DFT results

Crystal; Symmetry; Theory; Volume [Å³ per atom]; observed
vanadyl molybdate; Pnma; r2SCANh; 13; VMoO5 (P4/n): volume = 13.30 Å³/atom (diffraction)